DFT results

cubic SnLu3C [No. 221] / LAK / volume: 22 Å³/atom
orthorhombic Ti2ZrHfAs2 [No. 63] / DFT (PBEsol) / longitudinal speed of sound in a polycrystal: 5.503 km/s / transverse speed of sound in a polycrystal: 3.024 km/s / elastic Debye temperature: 390.2 K
monoclinic ZrO2 [No. 12] / r2SCAN meta-GGA / calculated smallest direct gap: 5.164 eV; vs experimental value: ZrO2 (monoclinic, P21/c): smallest direct gap = 5.3 eV (electron energy loss spectroscopy)
trigonal Nb2SSeTe2 [No. 156] / rVV10 / formation energy: -0.7 eV/atom
orthorhombic LaCa3Se4 [No. 65], -0.75% uniaxial strain along [010] / vdW-DF-cx / density of states within about 0.2 eV of the Fermi level: 0.281 states/eV per atom
CoPtPdCu [F-43m] / r2SCAN meta-GGA / density of states within about 0.2 eV of the Fermi level: 1.401 states/eV per atom / mean Fermi velocity: 1.798 10⁵ m/s / spin polarisation near the Fermi level: -88.03 % / largest spin moment on one atom: 2.260 μB
trigonal Sn4Ni5Co3 [No. 156] / DFT (PBEsol) / volume: 13 Å³/atom
rhombohedral Mg2N [No. 166] / r2SCAN+D3(BJ) (remark: without LO-TO splitting) / highest zone-center phonon frequency: 514 cm-1